First-principles data

NbP (P-6m2) / PBE / lowest optical phonon at the zone centre (negative if imaginary): 324.6 cm⁻¹
CdS (P63mc) / PBE / hole mass (harmonic mean over directions): 0.306 m_e [lab value: CdS (wurtzite, P63mc): hole mass 0.8 m_e]
TaS2, sheet / LDA (remark: without LO-TO splitting) / highest zone-center phonon frequency: 380 cm⁻¹
zinc-blende GaP (F-43m), +2.4% biaxial strain in the (001) plane, other dimensions held / PBE (remark: without LO-TO splitting) / highest zone-center phonon frequency: 324 cm⁻¹ [lab value: unstrained GaP (F-43m): highest zone-centre phonon 366 cm⁻¹ (300 K, infrared reflectivity)]
In2Ga2Sb3P (R3m), +2% biaxial strain in the (0001) plane, other dimensions held / PBEsol+D3(BJ) / density of states at the Fermi level: 0.111 states/eV per atom
LaLuS3 (P3m1) / HSE06@PBE / calculated band gap: 3.03 eV
HgBa2Ca2Cu3O8 (P4/mmm) / PBEsol / volume: 14.6 Å³ per atom
VGe2As, sheet, -1% biaxial strain in its plane / PBEsol / work function: 4.46 eV
BAl5N5P (P3m1), +2.4% uniaxial strain along [0001] / HSE06@PBE / calculated smallest direct gap: 2.135 eV
MoReS4 (P-3m1), at 1 GPa / r²SCAN+rVV10 / density of states within about 0.4 eV of the Fermi level: 0.423 states/eV per atom
HfNiSi (F-43m) / r2SCAN (remark: without LO-TO splitting) / highest zone-center phonon frequency: 309 cm⁻¹
TaSn3Se8, sheet, +2% biaxial strain in its plane / PBEsol (remark: doubtful) / density of states within about 0.2 eV of the Fermi level: 0.255 states/eV per atom